Formula, Symmetry, System, Functional, Result, experiment
SnZrO4, "Cmmm, orthorhombic", "(1,1) superlattice", hybrid DFT (HSE06), computed VBM–CBM gap 4.0 eV, -
TiZrSc4O2, "P-3m1, trigonal", "(2,2) superlattice", AM05+U, density of states within about 0.4 eV of the Fermi energy 0.890 states/eV per atom, -
BiNi2Sb, "Amm2, orthorhombic", -, PBEsol+DMFT, max. long-lived d moment (PM state) 0.069 μ_B; maximum short-time (τ = 0) d-shell moment 0.965 μ_B; quasiparticle mass renormalization 1.282, -
TmPdSb, F-43m, -, DFT (r2SCAN), volume per atom 24 Å³/atom, -
Ir2Ti2Lu, "I4/mmm, tetragonal", -, PBEsol+DMFT, max. long-lived d moment (PM state) 0.118 μ_B; maximum short-time (τ = 0) d-shell moment 1.583 μ_B; quasiparticle mass renormalization 1.085, -
Ni2GaSnAl, P2/m, 1 + 1 superlattice, r2SCAN+rVV10, volume per atom 15 Å³/atom, -
TaMoCr2C2, Pm, -, OFR2, density of states within about 0.4 eV of the Fermi energy 0.762 states/eV per atom, -
Lu2La2Si2O, "I4/mmm, tetragonal", -, SevenNet-l3i5 (machine-learned potential), enthalpy of formation -1.4 eV atom⁻¹, -
RuAlTi, "Pmmm, orthorhombic", "(1,1) superlattice", hybrid DFT (HSE06), density of states within about 0.4 eV of the Fermi energy 0.439 states/eV per atom, -
FeMnB, "P4/mbm, tetragonal", "(1,1) superlattice", PET-OMat-S (machine-learned potential), G_VRH 129.3 GPa; Hill-averaged Young's modulus 310.8 GPa; Poisson's ratio from the Hill-averaged bulk and shear moduli 0.202; aggregate compressional wave velocity V_P 6.750 km/s; aggregate shear-wave velocity V_S 4.125 km/s; Debye temperature derived from elastic moduli 655.4 K, -
rock salt scandium(III) nitride, "Fm-3m, cubic", -, WC, enthalpy of formation -2.1 eV atom⁻¹, formation enthalpy -75 kcal/mol (298 K)
perovskite strontium metagermanate, -, -, SevenNet-l3i5 (machine-learned potential), volume per atom 11 Å³/atom, "SrGeO3 (C2/c): volume 15.91 Å³/atom (293 K, diffraction)"